Bi1 Gd1 O3 [Cm], N at the O position (site 4 of 4), 16.7% N-doped
functional: HSE
remark: doubtful
calculated largest eigenvalue gap in the neighborhood of the Fermi level: 2.170 eV
observed: undoped Bi1 Gd1 O3 (fluorite-type cubic, Fm-3m): band gap 2.25 eV (powder, UV-Vis diffuse reflectance)